Calculated properties

ordered In₀.₅Ga₀.₅Se (P6₃mc, #186), freestanding sheet, 1 monolayer
functional: optB88-vdW
calculated min. direct gap: 1.581 eV

AlAs₃BIn(100) surface (Imm2, #44), 3.8 Å thick film
functional: DFT (LDA)
calculated min. direct gap: 0.559 eV

β-Y2Si2O7 (C2/m), (110) surface, 16.1 Å film
functional: HSE06@PBE
calculated min. direct gap: 5.984 eV

KNaTe (Pnma), (001) surface, 9.4 Å film
functional: BLYP
calculated min. direct gap: 1.997 eV

GaAlN2 (P3m1)
functional: HSE06@PBE
calculated min. direct gap: 3.987 eV

ordered GaP₀.₈As₀.₂(11-20) surface (R3m, #160), 7.8 Å thick film
functional: DFT-HSE06
calculated min. direct gap: 2.326 eV
experimental value: GaP0.8As0.2 (alloy, F-43m): smallest direct gap 2.44 eV (polycrystal, 1e+17 carriers per cm³, 300 K, electroreflectance)

Cd3STe2 (I-4m2)
functional: HSE06@PBE
calculated min. direct gap: 1.163 eV

AsGa₃PSb(11-20) surface (P3m1, #156), 6.1 Å thick film
functional: DFT-r2SCAN
calculated min. direct gap: 0.562 eV

Sn2S3Se (C2/m), sheet, 2 layers
functional: PBEsol+D3(BJ)
calculated min. direct gap: 1.104 eV

AgAsBiI(11-20) surface (R3m, #160), 12.5 Å thick film
functional: HSE06+D3(BJ)
remark: doubtful: the cells may differ in a second way, such as a distortion that only some of them made, so their differences needn't come from the stated change
calculated min. direct gap: 1.461 eV

CaCdF₄(11-20) surface (R-3m, #166), 5.7 Å thick film
functional: HSE06@PBE
calculated min. direct gap: 6.207 eV

CaC2-type BaO₂
functional: HSE06@PBE
calculated min. direct gap: 3.895 eV

BrGe₂P (Pmn2₁, #31)
functional: rev-vdW-DF2
calculated min. direct gap: 1.171 eV

cubic CdF₂(110) surface, 3.9 Å thick film
functional: HSE06@PBE
calculated min. direct gap: 5.300 eV
experimental value: bulk CdF2 (Fm-3m): smallest direct gap 8.4 eV

In4AlP3As2 (R3m)
functional: PW91
calculated min. direct gap: 0.524 eV

2H-AsIn(10-10) surface, 7.5 Å thick film
functional: DFT-PBEsol
calculated min. direct gap: 0.813 eV
experimental value: AsIn (wurtzite, P63mc): band gap 0.48 eV (nanostructure, 10 K, polarized photocurrent spectroscopy)